Calculations on gamma-Si₃N₄ [Fd3̄m] (+1.6% uniaxial strain along [001]) with GFN1-xTB (tight binding) yield a volume of 9.1 Å³/atom. In experiments on unstrained Si3N4 (P63/m), the volume is 10.40 Å³/atom (295 K, diffraction).

With rev-vdW-DF2, we obtain for Ir3Al5 [P2/m] a volume of 16.0 Å³/atom.

Calculations on AlPOTeSe2 [P1] with DFT (r2SCAN) yield a volume of 26.1 Å³/atom.

Calculations on CsNO3 [Pmmn] (+1% biaxial strain in the (100) plane) with DFT-PBEsol yield a volume of 17.5 Å³/atom. Experiment gives unstrained CsNO3 (P31) a volume of 18.00 Å³/atom (diffraction).

With DFT (r2SCAN), we obtain for CaB₂Se₄ [Cccm] a volume of 21.1 Å³/atom.

Calculations on chalcopyrite AgAlSe₂ with DFT (r2SCAN) yield a volume of 24.6 Å³/atom. When AgAlSe2 (I-42d) is measured, the volume is 23.83 Å³/atom (diffraction).

Calculations on CaHfN2 [I41/amd] with DFT-PBEsol yield a volume of 12.6 Å³/atom.

Calculations on Na₂GaAlO₄ [I4̄] with DFT (LDA) yield a volume of 12.1 Å³/atom.

With DFT-PBEsol, we obtain for NbWRuC3 [Cm] a volume of 10.3 Å³/atom.

With PET-OMat-S (machine-learned potential), we obtain for Li₂MgSnS₄ [P2/m] a volume of 18.3 Å³/atom.

Calculations on LaNi₃Si [P4mm] with DFT-PBEsol yield a volume of 15.3 Å³/atom.

With MACE-MPA-0 (machine-learned potential), we obtain for Cs₂MgH₄ [I4/mmm] (-2.4% biaxial strain in the (100) plane) a volume of 18.8 Å³/atom. When unstrained Cs2MgH4 (Pnma) is measured, the volume is 23.59 Å³/atom (diffraction).